Q: What does optB88-vdW give for Tl3AsS4 in Pnma?
A: The formation enthalpy is -0.34 eV/atom.

Q: What does HSE06 give for Pb2V2O5(SeO3)2 in P-1, no. 2 (with r2SCAN cell and atomic positions)?
A: The calculated smallest direct gap is 3.70 eV.

Task: estimate the RPBE result for ZnCr2O4 in Fd-3m, no. 227 (remark: the highest of several).
Answer: LO(Γ) frequency 627 cm-1

Q: What does BLYP give for chalcopyrite CuGaTe2 in I-42d, no. 122?
A: The bulk modulus B_0 is 38 GPa.
Experiment gives CuGaTe2 (I-42d) a bulk modulus of 51.5 GPa (from speeds of sound).

Task: estimate the PBE result for pyrite-type PtSb2 in Pa-3.
Answer: elastic modulus C33 210 GPa, elastic modulus C44 44.3 GPa and elastic modulus C66 44.3 GPa
In experiments on it, the C44 is 59 GPa (pyrite, single crystal, 298 K, ultrasonic pulse-echo).

Task: estimate the RPBE result for CsLaP4O12 in P21, no. 4.
Answer: formation enthalpy -2.32 eV/atom

Task: estimate the LAK result for sodium β-alumina (NaAl11O17).
Answer: aggregate shear modulus 76.0 GPa, E_iso 198 GPa, isotropic transverse contraction ratio 0.301, elastic modulus C11 350 GPa, elastic modulus C12 135 GPa and elastic modulus C13 67.3 GPa
Experiment gives it a Young's modulus of 210 GPa (β-Al2O3), a Poisson's ratio of 0.25 (β-Al2O3), a C11 of 338 GPa (beta alumina, single crystal, inelastic neutron scattering) and a C12 of 136 GPa (beta alumina, single crystal, optical interferometry).

Q: What does HSE06+D3 give for phenacite (Be2SiO4)?
A: The aggregate shear modulus is 105 GPa, the E_iso is 267 GPa, the isotropic transverse contraction ratio is 0.274, the elastic modulus C11 is 342 GPa, the elastic modulus C12 is 148 GPa and the elastic modulus C13 is 95.7 GPa.
As measured, it has a shear modulus of 98.9 GPa (isotropic average of measured elastic constants), a C11 of 341.9 GPa, a C12 of 148 GPa (phenacite, single crystal, 298 K) and a C13 of 136 GPa.

Task: estimate the vdW-DF3-opt2 result for Cs2ZnSn3Se8 in P212121, no. 19.
Answer: calculated smallest direct gap 0.90 eV
Experimentally, it has a band gap of 2.12 eV (orthorhombic).

Q: What does r²SCAN+D3 give for melilite-type Ca2ZnSi2O7 (remark: of the electrons alone, at long wavelengths)?
A: The refr. index is 1.70 and the double refraction is 0.00912.
As measured, it has a refractive index of 1.6718 (hardystonite, at 589 nm, in the basal plane).

Task: estimate the CAM-B3LYP result for gamma-CuI (structure relaxed with r2SCAN+rVV10).
Answer: calculated smallest direct gap 5.46 eV
Measurements on it find a band gap of 2.95 eV.

Q: What does MS2 give for α-WCl6?
A: The a is 6.399 angstrom and the cell parameter along the c axis is 17.395 angstrom.
As measured, it has a = 6.088, c = 16.68 Å (α).

Task: estimate the PBE0 result for vacancy-ordered double perovskite Rb2TeBr6 (structure relaxed with r2SCAN+rVV10).
Answer: calculated electronic band gap 3.05 eV
As measured, Rb2TeBr6 (Fm-3m) has an optical gap of 2.19 eV (optical).

Task: estimate the PBE result for w-InN.
Answer: bulk modulus B_0 122 GPa
As measured, it has a bulk modulus of 125 GPa (wurtzite, X-ray diffraction).

Q: What does vdW-DF2 give for BaMn2As2 in I4/mmm?
A: The mean atomic volume is 24.6 Å³/atom.

Task: estimate the HSE06, corrected for spin-orbit coupling result for TlBiS2 in R-3m, no. 166.
Answer: calculated smallest direct gap 0.42 eV
When it is measured, the band gap is 0.4 eV.

Task: estimate the r2SCAN result for CsSbSe2 in P21/c, no. 14.
Answer: a 7.853 angstrom, unit cell dimension b 10.291 angstrom, cell parameter along the c axis 7.496 angstrom and interaxial angle β 102.22 degrees

Q: What does HSE06 give for Rb3Nb2AsSe11 in Cc, no. 9 (structure relaxed with r2SCAN+rVV10)?
A: The calculated electronic band gap is 1.95 eV.

Task: estimate the revTPSS result for sulvanite Cu3NbS4 in P-43m, no. 215.
Answer: formation enthalpy -0.51 eV/atom

Q: What does r2SCAN give for tetragonal zircon BiVO4 in I41/amd, no. 141?
A: The formation enthalpy is -2.12 eV/atom.

Q: What does BEEF-vdW give for ZnIn2Te4 in I-4, no. 82?
A: The mean atomic volume is 35.9 Å³/atom.

Task: estimate the r²SCAN0 result for CaPtO3 in Cmcm.
Answer: calculated electronic band gap 4.26 eV

Task: estimate the HSEsol result for spodumene (LiAlSi2O6).
Answer: calculated smallest direct gap 7.69 eV

Q: What does r2SCAN give for calcite-type CdCO3?
A: The bulk modulus B_0 is 104 GPa.
Experimentally, it has a bulk modulus of 97 GPa.